Computed values

Zn₂SSe in P3m1 by HSE06@PBE → theoretical band gap 2.62 eV
hcp platinum in P6₃/mmc by r2SCAN+rVV10 → theoretical band gap 0.00 eV [measured: Pt (Fm-3m): band gap = 0 eV (a metal, no gap)]
tantalum monophosphide (TaP) in P6₃mc by PBEsol → theoretical band gap 0.00 eV [measured: TaP (I41md): band gap = 0 eV (metallic, no gap)]
Co₃NiSi₈ in Pm3̄m, -4.5% isotropic strain within the (110) plane by PBE → theoretical band gap 0.00 eV
YNi₂P₂ in I4/mmm by LAK → theoretical band gap 0.00 eV
Cs₂Ca₂Cl₅Br in Cmmm by LDA → theoretical band gap 4.86 eV
SnGeSiN4 in Pm, +2% biaxial strain in the (001) plane, other dimensions held by HSE06@PBE → theoretical band gap 2.52 eV
SnZnO2 in P4mm, at 1 GPa by HSE06@PBE → theoretical band gap 1.92 eV
Mo₂NbN₃ in P6̄, uniaxial [0001] strain of +1.5% by revTPSS → theoretical band gap 0.00 eV
ZnTe in F-43m by GW (G0W0 from PBE) → theoretical band gap 1.99 eV [measured: band gap = 2.3 eV (bulk)]
AuCu₉Ga₂ in P3m1, (0001) plane strained biaxially by +1.6%, remaining dimensions unchanged by PBE+D3(BJ) → theoretical band gap 0.00 eV
boron nitride (BN) in P6̄m2 by LDA (VWN) → theoretical band gap 4.17 eV [measured: optical gap = 6.04 eV (deep-UV cryogenic micro-photoluminescence of the exciton)]
Bi₅SbSe₂Te₇ in P3m1, +0.5% isotropic strain within the (0001) plane by LDA (remark: doubtful: the gap is so narrow that the bands may be crossed or inverted) → theoretical band gap 0.07 eV
Co₄B₃ in C2/c, external pressure of 10 GPa by r2SCAN → theoretical band gap 0.00 eV
ilmenite-type MnNiO₃ in R3̄ by PBEsol → theoretical band gap 0.65 eV [measured: MnNiO3 (rhombohedral, R-3): band gap = 2.2 eV (nanostructure, UV-visible absorption)]
rock-salt lanthanum monophosphide in Fm3̄m, -2.4% isotropic strain within the (001) plane by r2SCAN → theoretical band gap 0.00 eV